Task: estimate the r2SCAN+rVV10 result for CsHgInSe3 in C2/c, #15.
Answer: atomic volume 33.1 Å³/atom

Task: estimate the hybrid DFT (HSE06) result for LaAc3Al4O12 in Im-3m, #229.
Answer: atomic volume 11.2 Å³/atom

Task: estimate the DFT (r2SCAN) result for PtCu4 in I4/m, #87.
Answer: atomic volume 12.3 Å³/atom

Q: What does r2SCAN+U give for Cs6Ni5O9(O2) in P-1, #2?
A: The atomic volume is 22.2 Å³/atom.

Task: estimate the hybrid DFT (HSE06) result for KAs8O12(AsF6) in Pmmm, #47.
Answer: atomic volume 20.4 Å³/atom

Task: estimate the r2SCAN+rVV10 result for PbGeTe2 in R3m.
Answer: atomic volume 30.4 Å³/atom

Q: What does DFT (r2SCAN) give for Sc4AlN4 in I4/m?
A: The atomic volume is 12.0 Å³/atom.

Q: What does r2SCAN+rVV10 give for ZrNbWO6(AsO4) in P42?
A: The atomic volume is 13.2 Å³/atom.

Q: What does HSE06+D3 give for BaGeSb2 in I-42d, #122?
A: The atomic volume is 32.1 Å³/atom.

Q: What does r2SCAN+rVV10 give for BiNbO4 in C2/c, #15?
A: The atomic volume is 13.0 Å³/atom.
Measurements on BiNbO4 (P-1) find a volume of 13.55 Å³/atom (diffraction).

Q: What does r2SCAN+rVV10 give for LiTaIrGa in F-43m, #216?
A: The atomic volume is 14.2 Å³/atom.

Task: estimate the DFT (r2SCAN) result for LuYCo4 in Immm, #71 (non-spin-polarized).
Answer: atomic volume 16.3 Å³/atom

Task: estimate the DFT (r2SCAN) result for Zr3V5Si in C2/m, #12.
Answer: atomic volume 16.8 Å³/atom

Q: What does r2SCAN+rVV10 give for BaAl2Sb2O7 in R32, #155?
A: The atomic volume is 16.9 Å³/atom.

Task: estimate the DFT (r2SCAN) result for MgHf2N3 in C2/m, #12.
Answer: atomic volume 11.2 Å³/atom

Task: estimate the hybrid DFT (HSE06) result for AlN in P4_2/mnm, #136.
Answer: atomic volume 10.8 Å³/atom
In the lab, AlN (P63mc) shows a volume of 10.43 Å³/atom (diffraction).